Crystal, Space group, Case, lab value, Functional, Remark, Result
CaIrO3-type magnesium metagermanate, -, -, "MgGeO3 (C2/c): volume = 10.88 Å³/atom (293 K, diffraction)", rigid-ion Morse (force field), -, cell volume per atom 9 Å3/atom
Lu₂NiZn, "Amm2, #38", -, -, rev-vdW-DF2, -, cell volume per atom 20 Å3/atom
Ti₃CoRh₂, "P4/mmm, #123", -, -, PBEsol, without LO-TO splitting, maximum zone-center phonon frequency (no LO-TO splitting) 274 cm^-1
Sc₄CO, "P2/m, #10", -, -, LDA, doubtful: it includes the strain energy of another functional's geometry, heat of formation -1.4 eV per atom
CoNiZn2, P4/mmm, -, -, PBEsol, -, bulk resistivity at room temperature 6 μΩ-cm
Cu₃InC, "Pm-3m, #221", -, -, vdW-DF3-opt2, -, cell volume per atom 13 Å3/atom
BeZnSe₂, "I-42d, #122", -, -, HSE06, -, heat of formation -0.9 eV per atom
Ge2Si, Imm2, -3% uniaxial strain along [001], -, GFN1-xTB (tight binding), -, "E_strain 4.814 meV per atom; σ (uniaxial, tension positive) -2.099 GPa"
Cu₂CaGeS₂Te₂, "Fmm2, #42", -, -, GW (G0W0@HSE06), -, computed energy band gap 2.0 eV
NbV2C2, R-3m, -, -, LDA, -, DOS within ~0.2 eV of EF 0.514 states/eV per atom
CaCdCu, "P4/nmm, #129", -, -, r²SCAN+rVV10, -, computed energy band gap 0.0 eV
CaAuIn₂, "Cmcm, #63", -, -, MACE-MPA-0 (machine-learned potential), -, heat of formation -0.5 eV per atom
ordered Ge₀.₂₅Si₀.₇₅, "Cm, #8", -, -, GFN1-xTB (tight binding), -, cell volume per atom 23 Å3/atom
AuZnGe, "F-43m, #216", -, -, AM05, without LO-TO splitting, maximum zone-center phonon frequency (no LO-TO splitting) 157 cm^-1
ordered WS₁.₅Te₀.₅, "P3m1, #156", -1% uniaxial strain along [11-20], -, rVV10, -, cell volume per atom 20 Å3/atom
ordered In₀.₆Ga₀.₄As₀.₈Sb₀.₂, "R3m, #160", at 1.5 GPa, -, PBEsol, without LO-TO splitting, maximum zone-center phonon frequency (no LO-TO splitting) 259 cm^-1